DFT results

1. FrCsPtH2 (I4mm), 1 + 1 superlattice: DFT (PBEsol) CBM effective mass 0.34 m0
2. ScSb (P63/mmc, hexagonal): MACE-MPA-0 (machine-learned potential) V/N 25.8 A^3/atom; vs lab value: ScSb (Fm-3m): volume = 25.14 Å³/atom (diffraction)
3. MoCr5AlGa (Pmm2, orthorhombic), 1 + 1 superlattice: r2SCAN meta-GGA average distance between Al and its 12 nearest neighbours 2.586 angstrom
4. SnAt2, sheet: r2SCAN meta-GGA (remark: doubtful: it includes the strain energy of another functional's geometry) formation energy -0.65 eV/atom
5. MoP (P63/mmc, hexagonal): HSEsol V/N 13.9 A^3/atom; vs lab value: MoP (P-6m2): volume = 14.35 Å³/atom (diffraction)
6. PtPdNiGa (Pmmm): DFT-LDA calculated electronic band gap 0.00 eV
7. Ca2Ni3CuSiGe (P3m1, trigonal), 1 + 1 superlattice: r2SCAN meta-GGA density of states within about 0.4 eV of the Fermi energy 0.476 states/eV per atom
8. SrCaMgH6 (P-3m1, trigonal), 2 + 2 superlattice: HSE06 hybrid DFT density 2.601 g/cc, mean distance to the closest neighbouring atom 2.042 angstrom, unit cell dimension a 5.376 angstrom, unit-cell edge length c 8.063 angstrom, average distance between Sr and its 12 nearest neighbours 2.616 angstrom, average distance between Ca and its 12 nearest neighbours 2.548 angstrom